DFT results

TiNbW2N4 in Amm2
functional: PET-OMAD-S (machine-learned potential)
atomic volume: 10 Å^3/atom

MgK2ZnF6 in Fm-3m
functional: SevenNet-l3i5 (machine-learned potential)
atomic volume: 14 Å^3/atom

Hf4Al2Si3Ge in Cm
functional: r²SCAN+SOC
atomic volume: 17 Å^3/atom

Sc4Cu3Ru in Im-3m
functional: PET-OMAD-S (machine-learned potential)
atomic volume: 16 Å^3/atom

A15 V3Sn
functional: HSE12
atomic volume: 15 Å^3/atom
observed: volume 14.99 Å³/atom (diffraction)

V4CN3 in P2/m
functional: r2SCAN
atomic volume: 9 Å^3/atom

Ga3AlP2Sb2 in Cmm2
functional: r²SCAN+rVV10
atomic volume: 24 Å^3/atom

B5N2P2Sb in R3m
functional: N12
remark: doubtful: it relaxed to a cell whose proportions differ from the given one's by over 8%
atomic volume: 10 Å^3/atom

TiFeCuIn in F-43m
functional: PBEsol
remark: not the ground state
atomic volume: 14 Å^3/atom

PtSbTe in Pmn21
functional: MACE-MPA-0 (machine-learned potential)
atomic volume: 25 Å^3/atom

RuRh3Ga4 in P4/mmm
functional: rMS-RPBEl
atomic volume: 14 Å^3/atom

Au2ZnGeTe2Se2 in P1
functional: LDA
atomic volume: 25 Å^3/atom

Ti2GaN in R-3m
functional: HSE06
atomic volume: 13 Å^3/atom

Ba2SSe in R-3m
functional: LDA
atomic volume: 33 Å^3/atom

Ca2AgAlS4 in I-42m
functional: r2SCAN
atomic volume: 26 Å^3/atom

CIN in R3m, at 3 GPa
functional: vdW-DF2
atomic volume: 23 Å^3/atom

TaVNi6 in Cmmm
functional: HISS
atomic volume: 11 Å^3/atom

CaGa3Al4 in P4/mmm
functional: r²SCAN+D4
atomic volume: 19 Å^3/atom

In3P2As in P-3m1, +0.5% uniaxial strain along [0001]
functional: PET-MAD-S 1.6 (machine-learned potential)
atomic volume: 22 Å^3/atom

InN in F-43m, -2.4% biaxial strain in the (001) plane
functional: r2SCAN
atomic volume: 15 Å^3/atom
observed: unstrained InN (P63mc): volume 15.39 Å³/atom (diffraction)

beta-Sn
functional: HSE06
atomic volume: 27 Å^3/atom
observed: volume 27.05 Å³/atom (diffraction)

CdZrAg in P63/mmc
functional: LAK
atomic volume: 21 Å^3/atom

Au3PSe4 in Pmn21
functional: PET-MAD-S 1.6 (machine-learned potential)
atomic volume: 24 Å^3/atom

AgCaScF6 in P3
functional: PBEsol
atomic volume: 12 Å^3/atom

Ag2HgGeS2Se2 in C2
functional: r2SCAN
atomic volume: 25 Å^3/atom

Na3LuO3 in Pm-3m
functional: OFR2
atomic volume: 14 Å^3/atom

Zr2NbIn in P4/mmm
functional: PBEsol
atomic volume: 21 Å^3/atom

Sc2AsS in R-3m
functional: LDA
atomic volume: 18 Å^3/atom

Sr2LaAl9 in R-3m
functional: LDA
atomic volume: 21 Å^3/atom

Cd5S2Se2Te in R3m
functional: r2SCAN
atomic volume: 23 Å^3/atom

W2IrCo in P4/mmm
functional: HSEsol
atomic volume: 14 Å^3/atom

ScZn3AlO6 in R3m
functional: MACE-MPA-0 (machine-learned potential)
atomic volume: 12 Å^3/atom